Computed values

Ta$_{2}$PtAg$_{3}$ in No. 166 was studied in r²SCAN, where its DOS near E$_{F}$ (about ±0.2 eV) equals 1.192 states/eV per atom.
BaSrPBr in No. 160 was studied in r²SCAN, where its formation energy from the elements equals -1.85 eV per atom.
ordered Ba$_{0.5}$Sr$_{1.5}$AuO$_{2}$I in No. 8 was studied in MACE-MPA-0 (machine-learned potential), where its bulk modulus B$_{0}$ equals 40 GPa.
Within WC, LaCoSn$_{5}$ in No. 123 is found to have a calculated E$_{g}$ of 0.00 eV.
trigonal barium disilicide in No. 164 ([0001]–[1$\bar{1}$00] shear strain: +5.4%) was studied in r²SCAN (remark: without LO-TO splitting), where its highest Γ-point phonon frequency equals 411 1/cm. When BaSi2 (orthorhombic, Pnma) is measured, the highest zone-centre phonon is 486 cm⁻¹ (film, Raman microscopy).
Pb$_{3}$ZnSe$_{4}$ in No. 121 was studied in r²SCAN+rVV10+SOC, where its calculated minimum direct band gap equals 0.659 eV.
rhombohedral graphite (carbon) in No. 166 (-1.2% equibiaxial strain in (0001)) was studied in r²SCAN+rVV10, where its atomic volume equals 8.5 Å3/atom. When unstrained C (R-3m) is measured, the volume is 8.74 Å³/atom (diffraction).
BaTe3 in P-421m was studied in r²SCAN, where its formation energy from the elements equals -1.07 eV per atom.